DFT results

With DD-RSH-CAM with spin-orbit coupling, we obtain for InAl2P3 (Cc) a calculated band gap of 2.4 eV.
Calculations on Li16Tl15CuZn16S32 (P1) with r²SCANh (remark: with spin-orbit coupling) yield an energy above competing phases of 61 meV/atom.
With r²SCAN, we obtain for Cu2HfGa (P6_3/mmc) a root-mean-square Fermi velocity of 4.91 10⁵ m/s, a plasma frequency along a of 4.12 eV, a plasma frequency along b of 4.12 eV and a plasma frequency along c of 3.77 eV.
With r²SCAN, we obtain for ScBr (R-3m) a volume of 27 Å³/atom.
Calculations on Ba16O15Cl (Im-3m) with r²SCAN0 yield a calculated band gap of 0.0 eV.
Calculations on the (010) surface plane of Sc4As3Se (Cmmm) with RPBE yield an adsorption energy of N by RPBE of 0.79 eV.
With r²SCAN, we obtain for MgZr3Co8 (R3m) a volume of 14 Å³/atom.
Calculations on La8SnBi5 (I-4) with r²SCAN yield an energy of formation of -1.1 eV/atom.
Calculations on the (001) surface plane of Sr2CuO4 (I4/mmm) with r²SCAN yield a work function of 3.8 eV.
Calculations on HoCuPb (P6_3/mmc) with r²SCAN yield a bulk modulus of 78 GPa.
With r²SCAN, we obtain for pyrite-type GeN2 a density of 6.53 g/cm³, an energy above competing phases of 325 meV/atom and a cohesive energy of 4.29 eV/atom.
Calculations on a neutral Mg-site vacancy (V_Mg) in Mg3TeSe2 (Cc) (μ_Mg at the Mg-rich limit) with r²SCAN+rVV10 yield a defect formation energy of 4.6 eV.
With r²SCAN+U, scaled to measurement, we obtain for Mg4TeSe2S (P-4m2) an energy of Mn²⁺'s emission from r2SCAN+U of 2.25 eV.
With r²SCAN+rVV10, we obtain for TbFeSi (P4/nmm) a volume of 18 Å³/atom.
With r²SCAN+U, we obtain for Sr3Co2O6 (C2/c) a net moment of 0.0 μB/atom. Measurements on Sr3Co2O6 (R-3c) find a saturation moment per atom of 0.4091 μB (powder, in a saturating field, SQUID magnetometry).
With B3LYP, of the electrons alone, at long wavelengths, we obtain for La7Ag8GaO16 (Cm) a refractive index of 2.017 and a birefringence of 0.040.
Calculations on Yb2Te5O13 (P-1) with r²SCAN+D4 (remark: the magnetic order is undecided) yield a net moment of 0.1 μB/atom.
With HSE06+TS (on r²SCAN+rVV10's structures), we obtain for Cu2TcCl6 (R-3) (scheme: MBD-FI, parts: layers) an exfoliation energy in HSE06+TS of 20.9 meV/Å².
With r²SCAN+rVV10, we obtain for Cu3Sn4 (C2/m) a volume of 19 Å³/atom.
With r²SCAN, we obtain for the (31-2) surface plane of Fe8Ni (C2/m) a work function of 4.9 eV.
Calculations on Hf4SnN3 (P63/mmc) with r²SCAN yield a volume of 14 Å³/atom.
Calculations on AgAsS2 (R-3) (gap: HSE06, wavelength: 589, thickness: 500) with r²SCAN+rVV10 yield a calculated Kane energy of the transition across the least direct gap of 0.06 eV.
With r²SCAN+rVV10, we obtain for Mg2Ag6Ga (P42/mnm) a shear modulus of 25 GPa and a Young's modulus of 70 GPa.
Calculations on LaBi3S6 (P2_1/m) with HSE06 yield a calculated least direct gap of 2.02 eV and a calculated band gap with spin-orbit coupling of 1.27 eV.